Calculated properties

ScSe (P6_3/mmc) / r²SCAN / average volume per atom: 20.6 Å³/atom; vs experimental value: ScSe (Fm-3m): volume = 20.09 Å³/atom (diffraction)
InAs2Se6 (C2/c), (021)-oriented surface / r2SCAN+rVV10 / specific surface energy: 0.19 J/m²